DFT results

tetragonal Pb2ZnMgAs4 (space group I-4) | AM05 (remark: doubtful: it includes the strain energy of another functional's geometry) | ΔH_f -0.04 eV/atom
InGaAs2 (space group Pmc21) | PBEsol (remark: without LO-TO splitting) | highest-frequency Γ mode without LO–TO splitting 253 1/cm
hexagonal ZrHfAsP (space group P-6m2) | OFR2 (remark: doubtful: it includes the strain energy of another functional's geometry) | ΔH_f -1.36 eV/atom
wurtzite-derived BeSiN2, ε_biax = +0.8% in the (001) plane | r2SCAN | average volume per atom 8.4 A^3/atom [measured: unstrained BeSiN2 (Pna21): volume 8.36 Å³/atom (diffraction)]